PBE+D3 gives zinc-blende GaAs (F-43m, no. 216) an average volume per atom of 23 Å3/atom. In experiments on it, the volume is 22.59 Å³/atom (diffraction).
MACE-MPA-0 (machine-learned potential) predicts that InAlSb2 (R3m, no. 160) (under 0.5 GPa) has a lowest q = 0 optical phonon frequency ν_opt (minus sign if imaginary) of 39.75 1/cm.
r²SCAN gives Ga6AlSb7 (Imm2, no. 44) (ε_biax = +1% in the (001) plane) a longest Sb–X distance (X = first-shell neighbor) of 2.685 Å and an out-of-plane strain normal to (001) of -0.878 %.
PET-OMAD-S (machine-learned potential) predicts that Au4NCl (I-4m2, no. 119) has an elastic stiffness coefficient c11 of 107.2 GPa, an elastic stiffness coefficient c12 of 132.2 GPa, an elastic stiffness coefficient c13 of 90.64 GPa, an elastic stiffness coefficient c33 of 130.7 GPa and an elastic stiffness coefficient c44 of -12.26 GPa.
RPBE predicts that LiAg2H6 (P321, no. 150) (ε_biax = +3% in the (10-10) plane) has a N(E) within ~0.2 eV of EF of 0.117 states/eV per atom.
r²SCAN predicts that Cd4SeTe3 (Pmm2) (-1.5% biaxial strain in the (100) plane) has a cell length a of 4.635 Å, a length of lattice vector b of 9.002 Å, a unit cell dimension c of 6.335 Å, a mass per unit volume of 5.726 g/cm³, a mean nearest-neighbor separation of 2.737 Å and a shortest Te–neighbor distance in the first coordination shell of 2.802 Å.
rev-vdW-DF2 gives perovskite-type RbNbO3 (Amm2, no. 38) (ε_[001] = +1.2%, uniaxial) a calculated lowest direct band-gap energy E_dir of 3.214 eV.
PET-OMat-S (machine-learned potential) predicts that Fe2PtPd (I4/mmm, no. 139) has a bulk modulus B0 of 165 GPa.
Stillinger-Weber (force field) gives Hg2Cd4Se5Te (P3m1, no. 156) (remark: without LO-TO splitting) a maximum zone-center phonon frequency (no LO-TO splitting) of 254 1/cm.
MACE-MPA-0 (machine-learned potential) gives AuCu2Sn3 (Cm, no. 8) (ε_biax = +1.5% in the (001) plane) an energy difference ΔE with respect to the unstrained lattice of 2.398 meV atom⁻¹ and a mean in-plane normal stress in the tension-positive convention of 1.194 GPa.
PBEsol gives Co6PtMn (P4/mmm, no. 123) a mass per unit volume of 11.39 g/cm³, a mean nearest-neighbor separation of 2.461 Å, a cell length a of 3.532 Å, a unit cell dimension c of 7.053 Å and a mean distance d_avg of the 12 nearest atoms from the Mn site of 2.465 Å.
PET-MAD-S 1.6 (machine-learned potential) gives In2GaP3 (P3m1, no. 156) a ΔEf of -0.4 eV/atom.